Zn3BeS4 in I-42m was studied in a hybrid's calculation of manganese's light (HSE06 ΔSCF on r²SCAN+U's structure, scaled to measurement), where its emission energy Eem of Mn²⁺ equals 2.052 eV.

Within RPBE, the (14-50) surface plane of La3Pd4 in R-3, No. 148 (remark: on (14−50), next to La, at a higher saddle than the lowest, with the bond at 1.48 Å) is found to have a transition-state energy ETS for dissociative adsorption of O2 with the RPBE functional of -3.85 eV.

Within r²SCAN, against HSE06's band edges, a Cr dopant on an Al site in rock-salt aluminium nitride is found to have a position of the defect's donor level below E_CBM of 5.41 eV, an acceptor ionisation energy (EA − EV) of 4.36 eV and a deepest defect level measured from the nearest band edge of 1.70 eV.

Pt2SiSr2 in C2/c, No. 15 was studied in r²SCAN+rVV10, where its net magnetization equals 0.0 μ_B/atom.

Within r2SCAN meta-GGA, AgIn12O28V3 in P1, No. 1 is found to have an E_form of -1.8 eV atom⁻¹.

Al2GaP3 in P3m1, No. 156 was studied in HSE06 hybrid DFT, where its calculated band gap equals 2.2 eV.

The (311) surface plane of spinel zinc indate was studied in r2SCAN meta-GGA (remark: may be polar), where its surface energy γ equals 1.3 J/m².

Al3CaPd2 in P6/mmm, No. 191 was studied in r2SCAN meta-GGA, where its net magnetization equals 0.0 μ_B/atom.

Within r2SCAN meta-GGA, CuMg2Sc in I4/mmm, No. 139 is found to have a bulk modulus K of 58 GPa.

Within r2SCAN meta-GGA, Ba2PtSn6 in P-3m1, No. 164 is found to have a density ρ of 7.46 g/cc, a formation energy with respect to competing phases of 62 meV/atom, an atomization energy per atom of 3.83 eV atom⁻¹ and a DOS(EF) of 0.38 per eV per atom.

The (10-12) surface plane of C3Nb2SiTi2 in P63/mmc, No. 194 was studied in r2SCAN meta-GGA, where its surface energy γ equals 2.4 J/m².

Within r²SCAN+rVV10, the (010) surface of Ag2GeSeS2 in Imm2 is found to have a surface energy γ of 0.4 J/m².